First-principles data

1. Zn2Pt2IrNiTa2 (C222, No. 21), +1.6% isotropic strain within the (001) plane: r²SCAN cell volume per atom 14.9 Å^3/atom
2. GeSi3 (P3m1, No. 156): WC cell volume per atom 20.7 Å^3/atom
3. Co2Si (Fm-3m, No. 225): HSE06 cell volume per atom 11.8 Å^3/atom [expt.: Co2Si (Pnma): volume 10.89 Å³/atom (diffraction)]
4. Bi3Mg2As (C2, No. 5): PBEsol cell volume per atom 29.5 Å^3/atom